Simulation summary

Q: What does r2SCAN+D4 give for magnesium nitride (Mg3N2) (space group R-3c, rhombohedral)?
A: The volume is 11.9 Å³ per atom.

Q: What does r2SCAN+D3(BJ) give for niobium diselenide (NbSe2) (space group R-3m, rhombohedral)?
A: The volume is 22.4 Å³ per atom.
As measured, NbSe2 (P-6m2) has a volume of 21.56 Å³/atom (diffraction).

Q: What does GFN1-xTB (tight binding) give for silicon carbide (SiC) (space group Imm2, orthorhombic) (ε_biax = -1.5% in the (001) plane)?
A: The volume is 11.9 Å³ per atom.
Measurements on unstrained SiC (24-layer polytype, R3m) find a volume of 10.37 Å³/atom (diffraction).

Task: estimate the SevenNet-0 (machine-learned potential) result for CoRuF6 (space group R-3, rhombohedral) (under 3 GPa).
Answer: volume 12.0 Å³ per atom

Q: What does HSE06 give for MnGa2 (space group P6/mmm, hexagonal)?
A: The volume is 17.1 Å³ per atom.

Task: estimate the PBEsol result for rock salt lead telluride.
Answer: volume 33.4 Å³ per atom
Experimentally, it has a volume of 33.90 Å³/atom (diffraction).

Task: estimate the r2SCAN result for La4Ag3Zn (space group P4/mmm, tetragonal) (under 8 GPa).
Answer: volume 24.4 Å³ per atom

Task: estimate the PBEsol result for Ta2Zr3VN6 (space group P-6m2, hexagonal).
Answer: volume 10.8 Å³ per atom

Task: estimate the PBEsol result for LiTiTe2 (space group P-3m1, trigonal).
Answer: volume 22.3 Å³ per atom

Q: What does SG4 give for Rh2Cu3 (space group R-3m, rhombohedral) (ε_biax = +1.5% in the (0001) plane)?
A: The volume is 12.7 Å³ per atom.

Q: What does r2SCAN give for Ga3AlPAs3 (space group Pmm2, orthorhombic) (uniaxial strain ∥ [010]: +0.75%)?
A: The volume is 22.2 Å³ per atom.

Q: What does PBEsol give for BaCdOSe (space group P6_3mc, hexagonal) (ε_biax = +1.5% in the (0001) plane)?
A: The volume is 25.0 Å³ per atom.